DFT results

r2SCAN gives Cd2Hg2SSe2Te (space group Amm2) an atomic volume of 29.8 Å³ per atom.
optB88-vdW gives Y2Pt2Cu (space group Immm) an atomic volume of 20.3 Å³ per atom.
r2SCAN gives Sc2InAlN4 (space group R-3m) (biaxially strained by +1.5% in the (0001) plane) an atomic volume of 11.2 Å³ per atom.
Experimentally, SnS (Pnma) has a volume of 24.19 Å³/atom (diffraction). PET-MAD-S 1.6 (machine-learned potential) gives α-tin monosulfide (space group Pnma) an atomic volume of 25.3 Å³ per atom.
PBEsol predicts that AcHgO6I (space group P312) (biaxially strained by +3% in the (0001) plane) has an atomic volume of 15.9 Å³ per atom.
HSE06+D3(BJ) gives SiBiTe3 (space group R-3) an atomic volume of 30.9 Å³ per atom.
Measurements on As2Te3 (C2/m) find a volume of 28.47 Å³/atom (diffraction). SCAN+rVV10 gives alpha-arsenic telluride an atomic volume of 28.6 Å³ per atom.
r2SCAN gives In5N4P (space group R3m) (at 20 GPa) an atomic volume of 15.2 Å³ per atom.
r2SCAN predicts that Na2TlPSe4 (space group I-42m) has an atomic volume of 28.4 Å³ per atom.
PBEsol gives BaMg3Te4 (space group P4/mmm) an atomic volume of 30.7 Å³ per atom.
PBEsol gives Nb2MoCo (space group P4/mmm) an atomic volume of 15.1 Å³ per atom.
r²SCAN+D3(BJ) predicts that BaSb (space group P-6m2) has an atomic volume of 42.9 Å³ per atom.
GFN1-xTB (tight binding) predicts that ordered Si0.4375Ge0.5625 (space group P3m1) has an atomic volume of 23.3 Å³ per atom.
PBEsol gives ordered In0.8Al0.2Sb (space group I-4m2) an atomic volume of 33.5 Å³ per atom.
MS-B86bl predicts that titanium orthosilicate (space group I-4) (biaxially strained by +3% in the (001) plane) has an atomic volume of 21.1 Å³ per atom.
HSE06+D3(BJ) gives 3R-niobium disulfide (biaxially strained by +0.5% in the (0001) plane) an atomic volume of 18.3 Å³ per atom.